Sr2ScNbO6 (I4/m), +3% strain along [100], no Poisson relaxation; DFT-PBEsol; calculated electronic band gap 2.9 eV
ZrTiO4 (zirconium titanate) (Pmmn); HSEsol; calculated electronic band gap 3.7 eV [observed: ZrTiO4 (alloy, Pbcn): band gap 3.65 eV (diffuse reflectance at room temperature)]
MgAg2SiS4 (I-4), +4.5% (001) biaxial strain; HSE06@PBE; calculated electronic band gap 2.8 eV
Ca2Br3Cl (Pm), +1.2% uniaxial strain along [001]; optB86b-vdW; calculated electronic band gap 4.5 eV
Sn2SbAuTe5 (P3m1), fixed Ge2SbAuTe5 cell; DFT-PBE; calculated electronic band gap 0.0 eV
Ag3Ni2In (P-6m2), (0001) in-plane biaxial strain of +2%, no out-of-plane cell relaxation; DFT-PBEsol; calculated electronic band gap 0.0 eV
VWSi4 (F222), fixed TiWSi4 cell; SCAN; calculated electronic band gap 0.0 eV
Sr2CuB2O6 (R-3m), under 12 GPa pressure; PW91; calculated electronic band gap 0.0 eV
WMoSe4 (Pmma), +1% (100) biaxial strain; DFT-PBEsol; calculated electronic band gap 0.7 eV [observed: Mo0.5W0.5Se2 (monolayer, P63/mmc): optical gap 1.63 eV (monolayer, 12 K, photoluminescence)]
SnGe6Pb (Pm); DFT-PBE; calculated electronic band gap 0.0 eV
SnGe2Si3N8 (Pm), -1.2% (010) biaxial strain; HSE06@PBE; calculated electronic band gap 3.8 eV
cubic tungsten trioxide; GW (G0W0@PBE); calculated electronic band gap 0.9 eV [observed: WO3 (P21/c): band gap 2.8 eV (n-type)]
ZnSn3O4 (P4mm); rev-vdW-DF2; calculated electronic band gap 1.2 eV
ilmenite cadmium metastannate (R-3); HSE06@PBE; calculated electronic band gap 2.4 eV [observed: band gap 3.07 eV (ilmenite)]
NbO2 (niobium dioxide) (I41/amd); DFT (LDA); calculated electronic band gap 0.0 eV [observed: NbO2 (I41/a): band gap 0.88 eV]
Pb8SSe4Te3 (P3m1); r²SCAN0; calculated electronic band gap 2.3 eV
H2TaSbS6 (R3); PBE+D3(BJ); calculated electronic band gap 0.0 eV
GeSiO4 (Cmmm), +1.5% (001) biaxial strain; GW (G0W0@PBE); calculated electronic band gap 4.7 eV
Ga2O3 (gallium oxide) (Pbcn); HSE06@PBE; calculated electronic band gap 4.1 eV [observed: Ga2O3 (monoclinic, C2/m): band gap 4.9 eV]
diamond cubic Si (Fd-3m); GW (G0W0@LDA); calculated electronic band gap 1.1 eV [observed: band gap 1.12 eV (adamantine, 300 K)]
Y2CoAl8 (P4/mmm); DFT (LDA); calculated electronic band gap 0.0 eV
WMoSe3Te (P3m1); DFT-PBEsol; calculated electronic band gap 0.7 eV
ε-Cu3Sn (Pmmn), -1.2% (001) biaxial strain; DFT (LDA); calculated electronic band gap 0.0 eV [observed: unstrained Cu3Sn (phase not stated): band gap 0 eV (a metal, no gap)]
Ni2Ge (dinickel germanide) (P63/mmc), -2% (0001) biaxial strain; WC; calculated electronic band gap 0.0 eV